When a 2D form of SnPbI4 [P2/m] (1L) is calculated with PBEsol+D3, the computed band gap is 2.1 eV.
We ran GGA-PBEsol on the (010) surface of Hf3TiN2 [Amm2] (11.2 Å film) and found that its computed band gap is 0.0 eV.
We ran HSE on SnGeSc2Te5 [Cm] and found that its computed band gap is 1.0 eV.
When SnSiGe2O8 [P-1] is calculated with GW (G0W0@PBE), the computed band gap is 3.9 eV.
When the (1 1 0) NiCoSi2 surface [P4/mmm] (5.9 Å thin film) is calculated with GGA-PBEsol, the computed band gap is 0.0 eV.
When a 2D form of SnO [Pmn2_1] (1L) is calculated with PBE0@PBE, the computed band gap is 4.1 eV. As measured, SnO (P4/nmm) has an optical gap of 4.2 eV (nanostructure, 1 layer, electron energy-loss onset).
We ran HSE06@PBE on Cd4Se2STe [Pmm2] and found that its computed band gap is 1.0 eV.
We ran revPBE on the (11-20) PdPtRb4C4 surface [P-3m1] (8.0 Å thin film) and found that its computed band gap is 1.0 eV.
When the (1 1 0) zinc blende ZnS surface [F-43m] (7.6 Å thin film) is calculated with r²SCAN, the computed band gap is 3.0 eV. Measurements on bulk ZnS (F-43m) find a band gap of 3.7 eV (295 K, optical transmission).
When the (001) surface of alpha-cristobalite SiO2 [P41212] (7.1 Å film) is calculated with HSE06@PBE, the computed band gap is 5.4 eV. In the lab, bulk SiO2 (hexagonal, P3121) shows a band gap of 8.9 eV (direct).
We ran r2SCAN+D3(BJ) on AlBAsSb [R3m] and found that its computed band gap is 0.0 eV.
We ran PBE+D3(BJ) on Mg2TeSe [P-4m2] and found that its computed band gap is 2.1 eV.